When tetragonal Ag₃Y₄Zn (P4/mmm) (ε_biax = +1% in the (001) plane) is calculated with r2SCAN, the a is 3.644 Å, the c-axis lattice parameter is 14.28 Å, the crystal density is 6.519 g/cm³, the average nearest-neighbour interatomic distance is 3.127 Å, the d_min(Y–first shell) is 3.101 Å and the longest Y–X distance (X = first-shell neighbor) is 3.644 Å.

When MgMnSe2 (P4/mmm) (at 2.5 GPa) is calculated with PBEsol (remark: not the ground state), the a is 3.744 Å, the c-axis lattice parameter is 15.99 Å, the crystal density is 5.270 g/cm³, the average nearest-neighbour interatomic distance is 2.631 Å, the d_min(Mn–first shell) is 2.611 Å and the longest Mn–X distance (X = first-shell neighbor) is 2.653 Å.

We ran r2SCAN+D3(BJ) on monoclinic C₂H₃AuClN (P2₁/m) (at 1.5 gigapascals) and found that its a is 3.704 Å, its b is 5.974 Å, its c-axis lattice parameter is 9.052 Å, its crystal density is 4.537 g/cm³, its average nearest-neighbour interatomic distance is 1.357 Å and its d_min(Cl–first shell) is 2.283 Å.

We ran PBEsol on tetragonal Co₅Mn₂Pt (P4mm) (ε_biax = +1% in the (110) plane) and found that its a is 2.730 Å, its c-axis lattice parameter is 12.63 Å, its crystal density is 10.58 g/cm³, its average nearest-neighbour interatomic distance is 2.438 Å, its d_min(Mn–first shell) is 2.423 Å and its longest Mn–X distance (X = first-shell neighbor) is 3.032 Å.

We ran PBEsol on orthorhombic Fe₅Pd₄Ru (Cmmm) and found that its a is 3.757 Å, its b is 18.77 Å, its c-axis lattice parameter is 3.667 Å, its crystal density is 10.35 g/cm³, its average nearest-neighbour interatomic distance is 2.605 Å and its d_min(Fe–first shell) is 2.572 Å.

When hexagonal Al₄C₄Si (P6₃mc) is calculated with HSE06, the a is 3.269 Å, the c-axis lattice parameter is 21.67 Å, the crystal density is 3.047 g/cm³, the average nearest-neighbour interatomic distance is 1.934 Å, the d_min(Al–first shell) is 1.907 Å and the longest Al–X distance (X = first-shell neighbor) is 2.173 Å. As measured, it has a = 3.275, c = 21.708 Å (hexagonal, Al/Si disordered on 2a sites, 300 K, neutron powder diffraction) and a density of 3.03 g/cm³ (hexagonal).

When tetragonal F₄O₅Pb₃Ti₂ (I4/mmm) is calculated with r2SCAN, the a is 3.908 Å, the c-axis lattice parameter is 23.57 Å, the crystal density is 8.058 g/cm³, the average nearest-neighbour interatomic distance is 2.166 Å, the d_min(O–first shell) is 1.932 Å and the longest O–X distance (X = first-shell neighbor) is 1.955 Å.

When 1T-PtSe2 (P-3m1) (+1% uniaxial strain along [11-20]) is calculated with r2SCAN+D3(BJ), the a is 3.736 Å, the c-axis lattice parameter is 5.154 Å, the crystal density is 9.354 g/cm³, the average nearest-neighbour interatomic distance is 2.513 Å, the d_min(Se–first shell) is 2.513 Å and the longest Se–X distance (X = first-shell neighbor) is 2.520 Å. Measurements on unstrained PtSe2 (Cd(OH)2 type, P-3m1) find a = 3.728, c = 5.081 Å (293 K, X-ray powder diffraction). Measurements on unstrained PtSe2 (P-3m1) find a density of 9.53 g/cm³.

We ran r2SCAN on LaYAl2O6 (Imm2) and found that its a is 5.297 Å, its b is 7.481 Å, its c-axis lattice parameter is 5.318 Å, its crystal density is 5.954 g/cm³, its average nearest-neighbour interatomic distance is 1.983 Å and its d_min(Al–first shell) is 1.892 Å.

We ran HSE06+D3 on hexagonal MoSe₆W₂ (P6̄m2) (ε_biax = +0.75% in the (0001) plane) and found that its a is 3.289 Å, its c-axis lattice parameter is 20.21 Å, its crystal density is 8.220 g/cm³, its average nearest-neighbour interatomic distance is 2.517 Å, its d_min(W–first shell) is 2.519 Å and its longest W–X distance (X = first-shell neighbor) is 2.519 Å.

We ran r2SCAN on Ta5Cr4 (I4/mmm) (-3% biaxial strain in the (110) plane) and found that its a is 9.394 Å, its c-axis lattice parameter is 3.001 Å, its crystal density is 13.98 g/cm³, its average nearest-neighbour interatomic distance is 2.541 Å, its d_min(Cr–first shell) is 2.482 Å and its longest Cr–X distance (X = first-shell neighbor) is 3.230 Å.

We ran r2SCAN on SrCuNiP2 (F222) (I-4m2 order) and found that its a is 5.719 Å, its b is 5.721 Å, its c-axis lattice parameter is 9.688 Å, its crystal density is 5.696 g/cm³ and its average nearest-neighbour interatomic distance is 2.503 Å.

We ran r2SCAN on orthorhombic Mo₃Nb₃W₂ (Immm) and found that its a is 3.202 Å, its b is 4.515 Å, its c-axis lattice parameter is 18.24 Å, its crystal density is 11.77 g/cm³ and its average nearest-neighbour interatomic distance is 2.735 Å.

We ran rev-vdW-DF2 on monoclinic F₂FeMnSe₂ (Pm) and found that its a is 5.450 Å, its b is 3.238 Å, its c-axis lattice parameter is 5.661 Å, its crystal density is 5.099 g/cm³, its average nearest-neighbour interatomic distance is 2.215 Å and its β (conventional cell) is 90.09 °.

We ran PBEsol on orthorhombic Ba₂BiO₆Ta (Pmm2) and found that its a is 4.050 Å, its b is 7.961 Å, its c-axis lattice parameter is 5.386 Å, its crystal density is 7.273 g/cm³, its average nearest-neighbour interatomic distance is 2.124 Å and its d_min(Bi–first shell) is 2.203 Å.

We ran r2SCAN on orthorhombic Ge₃Ni₂Sc₂ (Cmcm) (ε_biax = -0.5% in the (001) plane) and found that its a is 3.915 Å, its b is 16.95 Å, its c-axis lattice parameter is 6.586 Å, its crystal density is 6.464 g/cm³, its average nearest-neighbour interatomic distance is 2.474 Å and its d_min(Ni–first shell) is 2.338 Å.

When monoclinic BeCd₃S₂Te₂ (Pm) (ε_biax = -1.5% in the (001) plane) is calculated with HSE06, the a is 7.185 Å, the b is 4.165 Å, the c-axis lattice parameter is 7.495 Å, the crystal density is 5.236 g/cm³, the average nearest-neighbour interatomic distance is 2.403 Å and the d_min(Te–first shell) is 2.449 Å.

When hexagonal BaCu₂Pt₃ (P6/mmm) is calculated with r2SCAN, the a is 5.517 Å, the c-axis lattice parameter is 4.105 Å, the crystal density is 13.04 g/cm³, the average nearest-neighbour interatomic distance is 2.696 Å, the d_min(Ba–first shell) is 3.185 Å and the longest Ba–X distance (X = first-shell neighbor) is 3.438 Å.

When hexagonal FeGe₂Mg₆ (P6̄2m) (ε_biax = -4.5% in the (112̄0) plane) is calculated with r2SCAN, the a is 7.648 Å, the c-axis lattice parameter is 3.010 Å, the crystal density is 3.647 g/cm³, the average nearest-neighbour interatomic distance is 2.728 Å, the d_min(Mg–first shell) is 2.654 Å and the longest Mg–X distance (X = first-shell neighbor) is 3.161 Å.

When γ′-AlNi₃ is calculated with PBEsol, the a is 3.519 Å, the crystal density is 7.737 g/cm³, the average nearest-neighbour interatomic distance is 2.488 Å, the d_min(Ni–first shell) is 2.488 Å and the longest Ni–X distance (X = first-shell neighbor) is 2.488 Å. When it is measured, a = 3.57 Å (L1_2 (γ'), 298 K, stoichiometric) and the density is 7.5 g/cm³.

When rhombohedral C₃Fe₆N₂ (R3̄m) (at 6 gigapascals) is calculated with PBEsol, the a is 3.156 Å, the c-axis lattice parameter is 33.34 Å, the crystal density is 6.911 g/cm³ and the average nearest-neighbour interatomic distance is 1.815 Å.

When tetragonal Ba₃Cu₂O₅S₂Sc₂ (I4/mmm) (ε_biax = +1% in the (110) plane) is calculated with r2SCAN, the a is 4.154 Å, the c-axis lattice parameter is 27.47 Å, the crystal density is 5.418 g/cm³, the average nearest-neighbour interatomic distance is 2.318 Å, the d_min(Ba–first shell) is 2.700 Å and the longest Ba–X distance (X = first-shell neighbor) is 3.088 Å. When unstrained Ba3Cu2O5S2Sc2 (I4/mmm) is measured, a = 4.146 Å (powder XRD).

When rhombohedral Bi₂FeO₆Sr (R3) (parallel spins) is calculated with PBEsol, the a is 5.762 Å, the c-axis lattice parameter is 15.12 Å, the crystal density is 7.534 g/cm³ and the average nearest-neighbour interatomic distance is 2.125 Å.

When hexagonal Te₂V (P6₃mc) (ε_biax = +2.25% in the (0001) plane) is calculated with rev-vdW-DF2, the a is 3.663 Å, the c-axis lattice parameter is 13.18 Å, the crystal density is 6.638 g/cm³, the average nearest-neighbour interatomic distance is 2.706 Å, the d_min(Te–first shell) is 2.705 Å and the longest Te–X distance (X = first-shell neighbor) is 2.710 Å.

We ran r2SCAN on monoclinic Cd₂HgMg₂Te₅ (Cm) (ε_biax = -1% in the (001) plane) and found that its a is 15.11 Å, its b is 4.577 Å, its c-axis lattice parameter is 11.32 Å, its crystal density is 5.372 g/cm³, its average nearest-neighbour interatomic distance is 2.801 Å and its d_min(Cd–first shell) is 2.827 Å.

We ran rev-vdW-DF2 on trigonal Pt₂Se₅Te₃Ti₂ (P3m1) and found that its a is 3.788 Å, its c-axis lattice parameter is 22.52 Å, its crystal density is 7.495 g/cm³ and its average nearest-neighbour interatomic distance is 2.610 Å.

When orthorhombic Al₂AsB₃N₄ (Imm2) is calculated with r2SCAN+D3(BJ), the a is 2.659 Å, the b is 2.785 Å, the c-axis lattice parameter is 27.23 Å, the crystal density is 3.581 g/cm³ and the average nearest-neighbour interatomic distance is 1.691 Å.

We ran r2SCAN on monoclinic Cd₂CsNa₂O₄Rb (C2) (ε_biax = -2.4% in the (001) plane) and found that its a is 7.091 Å, its b is 10.04 Å, its c-axis lattice parameter is 6.184 Å, its crystal density is 5.049 g/cm³, its average nearest-neighbour interatomic distance is 2.376 Å and its d_min(Cd–first shell) is 2.187 Å.

We ran HSE06 on monoclinic Ge₂Mg₂PSb₃ (C2) and found that its a is 13.14 Å, its b is 6.308 Å, its c-axis lattice parameter is 6.193 Å, its crystal density is 4.275 g/cm³, its average nearest-neighbour interatomic distance is 2.512 Å and its β (conventional cell) is 116.7 °.

We ran r2SCAN+D3(BJ) on tetragonal Pd₅SnTe₂ (I4/mmm) (ε_biax = +1% in the (001) plane) and found that its a is 4.052 Å, its c-axis lattice parameter is 19.30 Å, its crystal density is 9.496 g/cm³, its average nearest-neighbour interatomic distance is 2.685 Å, its d_min(Sn–first shell) is 2.810 Å and its longest Sn–X distance (X = first-shell neighbor) is 2.865 Å.

When ScAgNiGa (P63mc) is calculated with r2SCAN, the a is 4.217 Å, the c-axis lattice parameter is 8.491 Å, the crystal density is 7.144 g/cm³, the average nearest-neighbour interatomic distance is 2.597 Å and the shortest Ag nearest-neighbor distance is 2.684 Å.

We ran HSE06 on trigonal Cl₃CsK₂ (P3̄m1) and found that its a is 4.641 Å, its c-axis lattice parameter is 11.44 Å, its crystal density is 2.471 g/cm³ and its average nearest-neighbour interatomic distance is 3.251 Å.